DFT results

- NbVB4 (Immm): PET-MAD-S 1.6 (machine-learned potential) enthalpy of formation -0.8 eV atom⁻¹
- Li5AlO4(010) slab (Pmmn), 6.4-Å-thick slab: PBE0@PBE calculated energy band gap 5.3 eV
- SrCaPBr(110) slab (P4/mmm), 6.1-Å-thick slab: DFT-r2SCAN electron affinity χ 2.3 eV
- Ta2Nb3N5 (P-6m2), neutral Vac_Ta center, 40 atoms per supercell: DFT-PBEsol mean outward relaxation of the nearest neighbours around the defect 0.076 Å, maximum displacement of a host atom from its unrelaxed position 0.152 Å
- Ta2PdSe6, sheet: DFT-PBEsol electronic density of states near the Fermi level (within about 0.4 eV) 0.189 states/eV per atom
- In2Al2PAs3 (Cm): DFT-PBEsol enthalpy of formation -0.3 eV atom⁻¹
- Ir2RuFe6Ni3 (Cmmm): DFT-r2SCAN highest spin magnetic moment among all atomic sites 3.105 μB
- stishovite (SiO2) (P42/mnm), (001) surface, 4.0 Å film: PBE+D3(BJ) ionization potential 7.0 eV; vs lab value: SiO2 (amorphous): ionisation energy = 9.4 eV
- 2H-WTe2, freestanding sheet, 4L: rev-vdW-DF2 ionization potential 4.9 eV
- Cu(110) slab, 14.2-Å-thick slab: DFT-PBE specific surface energy 1.5 J/m2; vs lab value: Cu (Fm-3m): mean surface energy = 1.67 J/m² (near melting point)
- TiV3Al2C2(11-20) slab (P3m1), 7.3-Å-thick slab: revPBE E_vac − E_F 3.2 eV
- beta-GaSe (P63/mmc), freestanding sheet, 2L: r²SCAN+D3(BJ) calculated E_g^dir 2.097 eV; vs lab value: bulk GaSe (P63/mmc): smallest direct gap = 1.97 eV (powder, diffuse reflectance)
- TiWCN (P3m1): DFT (LDA) enthalpy of formation -0.9 eV atom⁻¹
- ZrTiAl2Sb2 (F222), neutral Zr vacancy, 36-atom cell, from the pure elements: MACE-MPA-0 (machine-learned potential) defect formation energy 2.5 eV
- Ti3VO8 (Cm): WC net magnetic moment μ 0.1 μB/atom
- WMoGe2Si2(010) slab (Cmmm), 8.1-Å-thick slab: PET-OMAD-S (machine-learned potential) specific surface energy 1.9 J/m2